ThBe13 (Fm-3c): theory against experiment

### Band gap
| source | value | notes |
|---|---|---|
| r2SCAN | 0.00 eV | calculated |
| measured | 0 eV | a metal, no gap |

### Debye temperature
| source | value | notes |
|---|---|---|
| r2SCAN | 837 K | calculated |
| measured | 618 K | from the heat capacity |

### Volume
| source | value | notes |
|---|---|---|
| r2SCAN | 9.91 Å³/atom | calculated |
| measured | 10.03 Å³/atom | diffraction |

### Density
| source | value | notes |
|---|---|---|
| r2SCAN | 4.18 g/cm³ | calculated |
| measured | 4.1 g/cm³ | - |
| measured | 4.169 g/cm³ | X-ray density |